{"compound": "CoCO3", "space_group": "No. 167", "method": "r2SCAN+U", "remark": "in its own antiferromagnetic order", "magnetic moment [μB/atom]": 0.00}
{"compound": "Mn3B4", "space_group": "No. 71", "method": "r2SCAN0", "remark": "in its own antiferromagnetic order", "magnetic moment [μB/atom]": 0.00}
{"compound": "szomolnokite (FeSO4·H2O)", "method": "DFT (PBEsol)", "remark": "in its own antiferromagnetic order", "magnetic moment [μB/atom]": 0.00}
{"compound": "YbAs", "space_group": "Fm-3m", "method": "optB86b-vdW", "magnetic moment [μB/atom]": 0.00}
{"compound": "BaMn2As2", "space_group": "No. 139", "method": "HSE06+D3", "remark": "in its own antiferromagnetic order", "magnetic moment [μB/atom]": 0.00}
{"compound": "U3Si", "space_group": "I4/mcm", "method": "PBE+D3", "magnetic moment [μB/atom]": 0.00}
{"compound": "Cu3Au-type ScPt3", "method": "RPBE", "magnetic moment [μB/atom]": 0.00}
{"compound": "HfRh", "space_group": "No. 221", "method": "r2SCAN+rVV10", "magnetic moment [μB/atom]": 0.00}
{"compound": "CoP", "space_group": "Pnma", "method": "HSE06 hybrid DFT", "magnetic moment [μB/atom]": 0.17}
{"compound": "natalyite (NaVSi2O6)", "method": "r2SCAN+D3", "remark": "in its own antiferromagnetic order", "magnetic moment [μB/atom]": 0.00}
{"compound": "GdPd3", "space_group": "No. 221", "method": "HSE06 hybrid DFT", "magnetic moment [μB/atom]": 1.77, "measured": "saturation moment per atom 1.75 μB (cubic AuCu3 type, 1.8 K, isothermal magnetisation)"}
{"compound": "Fe3Si", "space_group": "No. 225", "method": "RPBE", "magnetic moment [μB/atom]": 1.29, "measured": "saturation moment per atom 1.15 μB (D0_3, polycrystal, 300 K, MPMS magnetometry)"}
{"compound": "LaV2Al20", "space_group": "Fd-3m", "method": "RPBE", "magnetic moment [μB/atom]": 0.00}
{"compound": "CeCoIn5", "space_group": "No. 123", "method": "HSE06 hybrid DFT", "remark": "in its own antiferromagnetic order", "magnetic moment [μB/atom]": 0.00}
{"compound": "hcp Sc", "space_group": "P63/mmc", "method": "rev-vdW-DF2", "magnetic moment [μB/atom]": 0.00}
{"compound": "rocksalt VO", "space_group": "No. 225", "method": "B3LYP", "remark": "in its own antiferromagnetic order", "magnetic moment [μB/atom]": 0.00}